| Crystal | Symmetry | System | Method | Remark | Result | observed |
|---|---|---|---|---|---|---|
| Cu$_6$SbSn | P$\bar{6}$m2 | - | LAK | doubtful: it includes the strain energy of another functional's geometry | ΔH$_f$ 0.09 eV atom⁻¹ | - |
| Ag$_3$PO$_4$ (silver orthophosphate) | P$\bar{4}$3n | +1.6% uniaxial strain along [001], other dimensions held | DFT-PBEsol | - | photon energy at which the absorption coefficient reaches 10 μm⁻¹ 3.550 eV; spectral reflectance at 589 nm 15.32 %; 589 nm refractive index 2.266; optical constant k at λ = 589 nm 0.191; 193 nm refractive index 1.782; optical constant k at λ = 193 nm 0.942 | unstrained Ag3PO4 (P-43n): refractive index = 1.975 (powder, at 589 nm, grain immersion in index oils) |
| CoNi$_2$In$_3$ | P$\bar{3}$m1 | - | DFT-r2SCAN | - | density of states N(E) averaged over approximately E$_F$ ± 0.2 eV 0.386 states/eV per atom; spin polarisation near the Fermi level -24.17 %; isotropic shear modulus μ (Hill approximation) 49.78 GPa; VRH Young's modulus 132.0 GPa; elastic stiffness constant C$_{11}$ 208.7 GPa; elastic stiffness constant C$_{12}$ 93.58 GPa | - |
| HfTa2SiC4 | R3m | - | SevenNet-l3i5 (machine-learned potential) | - | V/N 11.0 Å³ per atom | - |
| CuHg2AlTe4 | Pmn21 | -1% uniaxial strain along [100] | DFT-PBEsol | - | V/N 30.3 Å³ per atom | - |
| H$_4$MnAs$_3$NS$_6$ | R3 | - | DFT-PBEsol | - | V/N 16.9 Å³ per atom | volume = 17.63 Å³/atom (93 K, diffraction) |
| LaNa$_3$Se$_3$ | R$\bar{3}$ | - | rev-vdW-DF2 | doubtful: it includes the strain energy of another functional's geometry | ΔH$_f$ -1.44 eV atom⁻¹ | - |
| In$_3$Al$_2$P$_4$Sb | R3m | - | DFT-r2SCAN | - | m$_e$* 0.12 m₀ | - |
| Pt$_5$Ni$_2$ | I4/mmm | - | HISS | doubtful: the run may have ended in a false, metastable or unconverged electronic or spin state | magnetic moment 0.59 μB/atom | - |
| Co$_2$Ag$_3$Al$_3$ | P4/mmm | - | DFT-r2SCAN | doubtful | V/N 14.5 Å³ per atom | - |
| Sr$_2$CdSeO$_6$ | Fm$\bar{3}$m | - | DFT-PBEsol | - | bulk modulus K 137 GPa | - |
| FeGa$_4$ | P4/mmm | - | DFT-PBEsol | - | ΔH$_f$ -0.05 eV atom⁻¹ | - |
| MgPb$_3$S$_4$ | R$\bar{3}$m | - | DFT-r2SCAN | - | elastic stiffness constant C$_{33}$ 102.2 GPa; elastic stiffness constant C$_{44}$ 44.32 GPa; Voigt-Reuss-Hill Poisson ratio ν$_{VRH}$ 0.285; longitudinal acoustic velocity (polycrystalline average) 3.971 km s⁻¹; transverse acoustic velocity v$_T$ in polycrystalline form 2.178 km s⁻¹; θ$_D$^el 249.4 K | - |
| BaNi$_2$Ge$_2$O$_8$ | P$\bar{3}$ | - | PBE+U | - | V/N 16.6 Å³ per atom | - |
| ordered Ge$_{0.75}$Sn$_{0.25}$ | Fm$\bar{3}$m | - | SevenNet-l3i5 (machine-learned potential) | doubtful: the cell is unstable against strain in DFT | elastic stiffness constant C$_{11}$ 54.97 GPa; elastic stiffness constant C$_{12}$ 62.65 GPa; elastic stiffness constant C$_{44}$ -47.51 GPa | - |
| Cs$_2$PbCl$_2$At$_2$ | I4/mmm | - | DFT-r2SCAN | - | bulk modulus K 14 GPa | - |
| Rh$_2$ZnNiBi$_8$ | I4/mmm | - | DFT-PBEsol | without LO-TO splitting | highest optical phonon frequency at Γ 132 1/cm | - |
| Al2Ga3N3As2 | C2 | +1.5% biaxial strain in the (001) plane | DFT-HSE06 | - | lattice parameter a 10.95 angstrom; lattice constant b 4.981 angstrom; lattice parameter c 7.678 angstrom; density 5.066 g/cm3; average distance from each atom to its closest neighbor 2.056 angstrom; smallest first-neighbour distance of gallium 2.016 angstrom | - |
| CsInI3 | R-3 | (0001) in-plane biaxial strain of +0.75% | CHGNet 0.3.0 (machine-learned potential) | - | E$_{strain}$ 0.137 meV atom⁻¹; mean in-plane normal stress in the tension-positive convention 0.058 GPa | - |
| 1T-ZrTe2 | P-3m1 | - | optPBE-vdW | - | density of states N(E) averaged over approximately E$_F$ ± 0.2 eV 0.306 states/eV per atom; mean Fermi velocity ⟨v$_F$⟩ 4.016 10⁵ m/s | - |
| delta-tungsten mononitride | - | +3% uniaxial strain along [0001] | DFT-r2SCAN | - | density of states N(E) averaged over approximately E$_F$ ± 0.2 eV 0.517 states/eV per atom; mean Fermi velocity ⟨v$_F$⟩ 7.216 10⁵ m/s; E$_{strain}$ 12.98 meV atom⁻¹; uniaxial tensile stress (negative in compression) 15.37 GPa | - |
| Ga$_4$Al$_4$Sb$_5$As$_3$ | P3m1 | - | DFT-r2SCAN | - | V/N 26.7 Å³ per atom | - |
| Cs$_4$HfO$_4$ | C2/m | - | DFT-PBEsol | doubtful | hole eff. mass (directional harmonic avg.) 3.802 m₀ | - |
| La3In3Si | Imm2 | - | DFT-PBEsol | - | V/N 28.6 Å³ per atom | - |
| CsRbBrI | P4/mmm | -2% uniaxial strain along [100] | B3PW91 | - | calculated energy band gap 5.42 eV | - |
| S | Pnnm | +1.5% biaxial strain in the (001) plane | r²SCAN+D3(BJ) | - | maximum distance from S to its first-shell neighbors 2.054 angstrom; lattice strain Δd/d$_0$ of the (001) planes -0.547 % | - |
| Ag2CuAl9 | C2/m | - | HISS+SOC | - | calculated energy band gap 0.00 eV | - |
| Ti$_6$C$_5$Se | C2/m | - | mBEEF | - | density of states N(E) averaged over approximately E$_F$ ± 0.4 eV 0.299 states/eV per atom | - |
| α-tetrathiafulvalene (C6H4S4) | P21/c | at 8 GPa | r²SCAN+D3(BJ) | - | lattice parameter a 6.840 angstrom; lattice constant b 3.458 angstrom; lattice parameter c 12.66 angstrom; density 2.308 g/cm3; average distance from each atom to its closest neighbor 1.299 angstrom; smallest first-neighbour distance of carbon 1.074 angstrom | C6H4S4 (P21/c): a = 7.352, b = 4.018, c = 13.901 Å (single crystal, 290 K, single-crystal X-ray diffraction, on the paper's own axes) |
| Ba$_4$TiRu$_3$O$_{12}$ | R$\bar{3}$m | at 5 GPa | MS1 | - | largest on-site spin moment 1.107 Bohr magnetons | - |
| Cs$_2$NaGaBr$_6$ | Fm$\bar{3}$m | - | DD-RSH-CAM | - | calculated energy band gap 4.05 eV | - |
| CsTl$_2$NbS$_4$ | I$\bar{4}$2m | - | AK13 | - | calculated energy band gap 3.05 eV | - |